Simulation summary

formula  symmetry  system  theory  remark  result  expt.
ordered Ca2AlTa0.5Nb0.5O6  I4/mmm  -  MACE-MPA-0 (machine-learned potential)  without LO-TO splitting  highest Γ-point phonon frequency 994 1/cm  -
CsRbSnBr6  F-43m  -  PBE  -  E_form -1.3 eV atom⁻¹  -
Al2SnWO8  Cm  -  WC  doubtful: it includes the strain energy of another functional's geometry  E_form -2.3 eV atom⁻¹  -
ordered Al0.5In0.5N  Pm  Pm ordering, 44% unlike pairs  PBEsol+D3  doubtful: it includes the strain energy of another functional's geometry  E_form -0.7 eV atom⁻¹  -
L21 MnRu2Si  -  -  r2SCAN  -  density of states within about 0.2 eV of the Fermi energy 0.524 states/eV per atom; average Fermi velocity 3.803 10⁵ m/s; spin polarization near the Fermi level 88.26 %; largest atomic spin magnetic moment 3.361 μB  -
ordered Hf0.4Zr0.6O2  C2/m  under +3% shear between [001] and [010]  PBE  -  calculated E_g (direct) 3.742 eV  -
SrNiSi2O6  C2/c  -  rigid-ion Morse (force field)  -  lowest zone-center optical phonon frequency (negative if imaginary) 84.88 1/cm  -
NbNi2In  P4/mmm  -  PET-OMat-S (machine-learned potential)  -  incompressibility 126 GPa  -
ordered Sn0.125Si0.875C  P3m1  biaxial ε_∥ = -1.2%, (0001) plane  PBEsol  -  electron band mass 0.38 m_0  -
Fe4C  P-43m  on the lattice of Fe4N  PBE  -  net spin moment 1.7 μB/atom  -
ScInN2  P4/mmm  +1% uniaxial strain along [001]  PBEsol  without LO-TO splitting  highest Γ-point phonon frequency 489 1/cm  -
MnCoB2  Pmn21  -  PBEsol  -  net spin moment 0.5 μB/atom  Co0.5Mn0.5B (alloy, Pnma): saturation moment per atom 0.4245 μB (VSM)
cubic perovskite NaTaO3  -  -1.5% [001] uniaxial strain  SevenNet-0+D3(BJ) (machine-learned potential)  -  average volume per atom 12 Å^3/atom  unstrained NaTaO3 (Pm-3m): volume 12.15 Å³/atom (diffraction)
LiGaO2  P4/mmm  -  PBE  doubtful: it includes the strain energy of another functional's geometry  E − E(R-3m ordering) 182.6 meV atom⁻¹  -
Ge2SiC  Cm  +4.5% [001] uniaxial strain  PBEsol  -  average volume per atom 16 Å^3/atom  -
BaAl2ZrO6  I-42m  -  PBEsol  -  electron band mass 2.14 m_0  -
cubic BaZrO3  -  -  PBE  -  lattice parameter a 4.231 Å; crystallographic density D_x 6.062 g/cm3; mean distance to the closest neighbouring atom 2.291 Å; minimum distance from Ba to its nearest neighbors 2.992 Å; maximum distance from Ba to its first-shell neighbors 2.992 Å  a = 4.181 Å (cubic perovskite), density 6.26 g/cm³ (cubic, theoretical (X-ray) density)
Ba2ZrSnO6  P4/mmm  uniaxial [001] strain of -3%, laterally clamped  HSE06@PBE  -  calculated E_g (direct) 4.795 eV  unstrained BaZr0.5Sn0.5O3 (alloy, Pm-3m): band gap 4.2 eV (UV-vis diffuse reflectance at room temperature)
LaCl3  P63/m  on the lattice of LaBr3  revPBE+D3  -  lowest zone-center optical phonon frequency (negative if imaginary) 58.51 1/cm  -
Co2SnO4  Imma  keeping the Co2RuO4 lattice  PBE  -  mean distance to the closest neighbouring atom 1.923 Å; mean bond length between the Sn site and its 6 nearest neighbours 2.033 Å  -
ordered W0.5Mo0.5O3  Cmm2  +3% [001] uniaxial strain  PBE  doubtful  electron band mass 0.37 m_0  -
willemite-II Si3N4  I-43d  -1.5% uniaxial strain along [001]  GFN1-xTB (tight binding)  -  electron band mass 0.74 m_0  Si3N4 (amorphous): electron mass 0.5 m_e (film, approximate value)
Pb5C4Ge  R3m  -  LAK  doubtful: it includes the strain energy of another functional's geometry  E_form 1.3 eV atom⁻¹  -
Ti4VCN4  R3m  +1% [0001] uniaxial strain  PBE  -  lattice parameter a 2.989 Å; length of lattice vector c 37.03 Å; crystallographic density D_x 5.398 g/cm3; mean distance to the closest neighbouring atom 2.109 Å; minimum distance from C to its nearest neighbors 2.073 Å; maximum distance from C to its first-shell neighbors 2.123 Å  -